Calculated properties

formula  symmetry  system  theory  remark  result  experimental value
Ta2Nb4C3  P-3m1  Mn substituting for Ta, 12.5% Mn  DFT (PBE)  -  density of states within about 0.4 eV of the Fermi energy 0.457 states/eV per atom; spin polarisation of the electronic states near the Fermi level 1.54 %; net spin magnetic moment per cell 1.579 Bohr magnetons; max. atomic spin moment m_s 2.061 Bohr magnetons  -
tetragonal Pt2Si  -  -  rev-vdW-DF2  -  volume 16 Å³ per atom  volume = 15.49 Å³/atom (diffraction)
Sr2Cu6P5  I4/mmm  -  DFT (PBE)  -  lattice parameter a 4.113 Å; c-axis length 24.76 Å; density 5.641 g/cm³; average nearest-neighbor distance ⟨d_NN⟩ 2.504 Å; minimum atomic pair distance r_min 2.340 Å  a = 4.116, c = 24.649 Å (293 K, diffraction)
MgZnTe2  P3m1  (11-20) surface, 4.4 Å film  HSE06@PBE  -  calculated energy band gap 3.6 eV  -
InLiO  P4/mmm  neutral O vacancy, under -1.5% of biaxial strain in the (001) plane (on the ordered crystal's own axes), 24-atom cell  DFT (PBEsol)  -  density of states within about 0.4 eV of the Fermi energy 0.173 states/eV per atom  -
CGe2Si  P3m1  (11-20) surface, 5.3 Å thin film  DFT (r2SCAN)  -  E_vac − E_VBM 4.9 eV  -
indium gallium sulfide (In2GaS4)  P3m1  2D form, 1 layer thick  MACE-MPA-0 (machine-learned potential)  doubtful: it includes the strain energy of another functional's geometry  enthalpy of formation -0.5 eV/atom  -
Cd2Se2SnTe  P-3m1  (11-20) surface, 6.3 Å thin film  MACE-MPA-0 (machine-learned potential)  -  E_surf 0.3 J m-2  -
ordered Rb0.5K0.5Sr3  P-6m2  -  PET-OMat-S (machine-learned potential)  -  G_Hill 4.30 GPa; Young's modulus E in the Hill approximation 10.95 GPa; elastic stiffness constant C11 13.80 GPa; elastic stiffness constant C12 7.28 GPa; elastic stiffness constant C13 2.44 GPa; elastic stiffness constant C33 20.04 GPa  -
Tl2TiF6  P-3m1  -  PET-MAD-S 1.6 (machine-learned potential)  -  enthalpy of formation -3.0 eV/atom  -
nickel silicide (NiSi2)  Fm-3m  neutral Si self-interstitial (Si_i), in the silicon-rich limit, using a cell of 24 atoms  LAK  doubtful: it includes the strain energy of another functional's geometry  formation energy 5.4 eV  -
GePdPtSi  Pmn21  (1 0 0) surface, 7.1 Å thin film  optB88-vdW  -  work function 4.7 eV  -
O2Ti-II  -  (0 0 1) surface, 9.8 Å thin film  DFT (LDA)  -  conduction band minimum below the vacuum level 4.8 eV  O2Ti (rutile, P42/mnm): electron affinity = 3.9 eV (approximate)
MoSeTe  R3m  -  PBE+D3(BJ)  -  m_e* 0.53 m0  -
NbWS2Se2  P3m1  -  DFT (LDA)  -  density of states within about 0.4 eV of the Fermi energy 0.388 states/eV per atom  -
BrMoTe4  P-1  -  SevenNet-l3i5+D3(BJ) (machine-learned potential)  -  volume 29 Å³ per atom  -
BaAl4 intermetallic  I4/mmm  (1 0 0) surface, 6.8 Å thin film  DFT (PBEsol)  -  E_surf 0.9 J m-2  -
N3NaSi2  Cmc21  (1 1 0) surface, 14.3 Å thin film  DFT (PBEsol)  -  average nearest-neighbor distance ⟨d_NN⟩ 1.815 Å; slab thickness d between the centres of the outermost atoms 13.32 Å; minimum atomic pair distance r_min 1.648 Å  -
lithium silver fluoride (LiAgF2)  I-42d  (1 1 0) surface, 7.3 Å thin film  DFT (PBE)  -  E_vac − E_VBM 6.3 eV  -
CaCuP  P63/mmc  (11-20) surface, 8.0 Å film  DFT (PBEsol)  -  calculated energy band gap 0.8 eV  CaCuP (hexagonal, planar Cu-P sheets, P63/mmc): optical gap = 2.5 eV (film, optical transmission and reflection)
HfSn intermetallic  R-3m  -  DFT (PBEsol)  -  volume 22 Å³ per atom  HfSn (P213): volume = 21.88 Å³/atom (diffraction)
Li2CdPd intermetallic  Fm-3m  neutral Pd antisite on the Cd site (Pd_Cd), 32-atom supercell, referenced to the pure elements  PW91  doubtful: it includes the strain energy of another functional's geometry  formation energy -0.3 eV  -
FeCoPd intermetallic  I4mm  -  DFT (PBE)  -  volume 13 Å³ per atom  -
CN3Nb2V2  Cm  (0 1 0) surface, 6.1 Å thin film  revPBE  -  density of states within about 0.2 eV of the Fermi energy 0.553 states/eV per atom  -